Compound, Symmetry, Case, Theory, Remark, Result, expt.
ordered In0.5Ga1.5O3, R3, -, WC, -, theoretical lowest direct bandgap 2.477 eV, "In0.5Ga1.5O3 (alloy, monoclinic beta-Ga2O3 type (dominant), C2/m): band gap 4.55 eV (film)"
V2Ti2HfN5, R-3m, -, PET-OMat-S (machine-learned potential), -, enthalpy of formation -1.46 eV atom⁻¹, -
SnTiSr2O6, P4/mmm, -, DFT (r2SCAN), -, volume per atom 12.7 Å³/atom, -
ordered Sn0.25Ge0.625Si0.125, R3m, -, PW91, -, theoretical energy gap 0.00 eV, -
hafnium(IV) selenide, P2_1/c, -2% biaxial strain parallel to (100), DFT (PBE), -, longest Hf bond length in the first coordination shell 2.789 Å; strain perpendicular to the (100) plane 1.339 %, -
AgCuB2C2, P-3m1, -, DFT (PBEsol), -, volume per atom 9.7 Å³/atom, -
bcc elemental iron, -, -, DFT-LDA, -, volume per atom 10.4 Å³/atom, volume 11.84 Å³/atom (diffraction)
Sn2Au2Ag3Pd, Pm, +0.5% biaxial strain parallel to (010), DFT-LDA, -, electronic density of states near the Fermi level (within about 0.2 eV) 0.300 states/eV per atom, -
Ga4Sb3Bi, P1, "Cm-ordered, unlike-pair fraction 42%", vdW-DF2, -, E − E(Pm ordering) 0.546 meV atom⁻¹, -
Ni3PtFe4, C2/m, +1.5% biaxial strain parallel to (001), SevenNet-0 (machine-learned potential), -, volume per atom 11.9 Å³/atom, -
rubidium cadmium tribromide, P6_3/mmc, -, DFT (r2SCAN), -, enthalpy of formation -1.55 eV atom⁻¹, "RbCdBr3 (Pnma): formation enthalpy -727 kJ/mol, or -1.507 eV per atom (by solution calorimetry)"
2H-stannic sulfide, -, -1.2% biaxial strain parallel to (0001), GW (G0W0@PBE), -, theoretical lowest direct bandgap 2.686 eV, "unstrained SnS2 (CdI2 type (C6), P-3m1): smallest direct gap 2.88 eV (direct transition, optical absorption)"
Mn2Ta Laves phase, -, -, revTPSS, doubtful, maximum site-projected spin moment 0.871 μ_B, -
ordered Al0.25In0.75P, P-43m, -, DFT (PBEsol), -, electron band mass 0.11 m0, -
W6Nb, Fmmm, under uniaxial strain of -1% in the [100] direction, GFN1-xTB (tight binding), -, E(ε) − E(0) 1.217 meV atom⁻¹; applied uniaxial stress (σ > 0 for tension) -2.500 GPa, -
MnRh6Co, P-6m2, -, MACE-MPA-0 (machine-learned potential), -, min. optical phonon freq. at Γ (imag. as negative) 87.52 cm^-1, -